Calculated properties

- Hf₂SnSiO₈ (space group Immm, No. 71): DFT-PBE hole mass (harmonic mean over directions) 2.060 m_e, energy relative to the Cmm2 order -5.551 meV/atom
- Na₂AgScF₆ (space group Fm3̄m, No. 225): DFT-PBEsol volume 16.2 Å³/atom
- scandium aluminate (space group R32, No. 155), R3 atomic arrangement with 43% mixed pairs: DFT-PBEsol energy relative to the R3c order 40.64 meV/atom
- NaCl-type potassium iodide: PET-MAD-S 1.6 (machine-learned potential) volume 44.3 Å³/atom [measured: volume 44.09 Å³/atom (diffraction)]
- Rb₃NiPb₄ (space group Pmmn, No. 59): DFT-PBE volume 41.1 Å³/atom
- ScPb₂BiO₆ (space group Imm2, No. 44): DFT-PBE density 8.419 g/cm³, mean distance to the nearest neighbour 2.126 Å, lattice constant a 5.932 Å, lattice constant b 8.355 Å, lattice constant c 6.084 Å, mean distance from the Bi site to its 6 nearest neighbours 2.121 Å
- In₂GaP₃ (space group I4̄m2, No. 119): DFT-PBEsol density 4.612 g/cm³, mean distance to the nearest neighbour 2.460 Å, lattice constant a 4.046 Å, lattice constant c 17.26 Å, mean distance from the P site to its 4 nearest neighbours 2.484 Å
- HfSi₃C₂Ge₂ (space group R3m, No. 160): DFT-PBEsol (remark: doubtful) density of states within about 0.2 eV of the Fermi level 0.382 states/eV per atom
- tungsten disulphide (space group P6₃/mmc, No. 194), -0.5% equibiaxial strain in (0001): PET-OMat-S+D3(BJ) (machine-learned potential) volume 17.5 Å³/atom [measured: unstrained WS2 (P63/mmc): volume 17.68 Å³/atom (diffraction)]
- NbMoO5 (space group Amm2): CHGNet 0.3.0 (machine-learned potential) volume 14.2 Å³/atom
- Nb₃MoN₄ (space group Pmm2, No. 25), +4.5% strain applied along the [010] axis: WC calculated band gap 0.00 eV
- Cs2KNi2F9 (space group P63/mmc): DFT-r2SCAN magnetic moment 0.43 μB/atom